With GGA-PBE, we obtain for B2 NiMn (#221) (biaxial ε_∥ = -2%, (001) plane) (remark: without LO-TO splitting) a top optical phonon of 249 cm⁻¹.

With GGA-PBEsol, we obtain for ordered Ga0.5Al0.5N (#156) (remark: without LO-TO splitting) a top optical phonon of 818 cm⁻¹.

With rev-vdW-DF2, we obtain for nickel dibromide (NiBr2) (#164) (remark: without LO-TO splitting) a top optical phonon of 201 cm⁻¹.

Calculations on NdYAu2Bi4 (#99) with MACE-MPA-0 (machine-learned potential) (remark: without LO-TO splitting) yield a top optical phonon of 115 cm⁻¹.

With GGA-PBEsol, we obtain for HfSi4C5 (#82) (remark: without LO-TO splitting) a top optical phonon of 803 cm⁻¹.

Calculations on Ga6P4SbAs (Cm) (on the lattice of In6P4SbAs) with PET-OMAD-S+D3(BJ) (machine-learned potential) (remark: without LO-TO splitting) yield a top optical phonon of 282 cm⁻¹.

Calculations on B4N3Sb (#187) with PBE+D3(BJ) (remark: without LO-TO splitting) yield a top optical phonon of 1501 cm⁻¹.

With r²SCAN, we obtain for a sheet of Sn2ZnO3 (remark: doubtful: it relaxed to a cell whose proportions differ from the given one's by over 8%; without LO-TO splitting) a top optical phonon of 576 cm⁻¹.

With LDA, we obtain for ordered Sn0.25Si0.25Ge0.5 (#156) (+3% biaxial strain parallel to (0001), zero out-of-plane strain) (remark: without LO-TO splitting) a top optical phonon of 339 cm⁻¹.

With optB88-vdW, we obtain for ordered GeS0.6Se1.4 (#156) (remark: without LO-TO splitting) a top optical phonon of 335 cm⁻¹.

With LDA, we obtain for ordered KIn0.5Ga0.5Se2 (#121) (remark: without LO-TO splitting) a top optical phonon of 257 cm⁻¹.

Calculations on InAuSb2 (P3m1) with PET-OMat-S (machine-learned potential) (remark: without LO-TO splitting) yield a top optical phonon of 162 cm⁻¹.

With SevenNet-0 (machine-learned potential), we obtain for ZrSn3O6 (#123) (remark: without LO-TO splitting) a top optical phonon of 738 cm⁻¹.

With rigid-ion Morse (force field), we obtain for ZrGeO4 (Cmmm) (remark: without LO-TO splitting) a top optical phonon of 957 cm⁻¹. As measured, ZrGeO4 (I41/a) has a highest zone-centre phonon of 802 cm⁻¹ (powder, Raman spectroscopy).

With MACE-MPA-0 (machine-learned potential), we obtain for La2MgPb (#194) (remark: without LO-TO splitting) a top optical phonon of 206 cm⁻¹.

Calculations on MoAsBr (#160) (at a pressure of 2 GPa) with PET-MAD-S 1.6+D3(BJ) (machine-learned potential) (remark: without LO-TO splitting) yield a top optical phonon of 322 cm⁻¹.

With LDA, we obtain for Al3AsSb2 (#44) (biaxial ε_∥ = +1.6%, (001) plane) (remark: without LO-TO splitting) a top optical phonon of 341 cm⁻¹.

With r²SCAN, we obtain for In2GaAsSb2 (#156) (under uniaxial strain of +2% in the [1-100] direction) (remark: without LO-TO splitting) a top optical phonon of 212 cm⁻¹.

With GGA-PBE, we obtain for YScGaN3 (#156) (remark: without LO-TO splitting) a top optical phonon of 599 cm⁻¹.

With PET-OMat-S (machine-learned potential), we obtain for LaBi2O4Cl (#123) (remark: without LO-TO splitting) a top optical phonon of 518 cm⁻¹.

Calculations on ordered AlP0.5As0.5 (#160) (+3.6% biaxial strain parallel to (0001), zero out-of-plane strain) with GGA-PBEsol (remark: without LO-TO splitting) yield a top optical phonon of 393 cm⁻¹.

With PET-OMAD-S (machine-learned potential), we obtain for tetragonal barium titanium oxide (#99) (at a pressure of 4 GPa) (remark: without LO-TO splitting) a top optical phonon of 498 cm⁻¹. When BaTiO3 (P4mm) at ambient pressure is measured, the highest zone-centre phonon is 515 cm⁻¹ (single crystal, Raman).

With MACE-MPA-0+D3(BJ) (machine-learned potential), we obtain for Ta2SnTiO8 (I-42m) (remark: without LO-TO splitting) a top optical phonon of 760 cm⁻¹.

Calculations on ordered Ga0.5Al0.5Bi (#115) (at the lattice parameters of GaAlSb2) with MACE-MPA-0 (machine-learned potential) (remark: without LO-TO splitting) yield a top optical phonon of 297 cm⁻¹.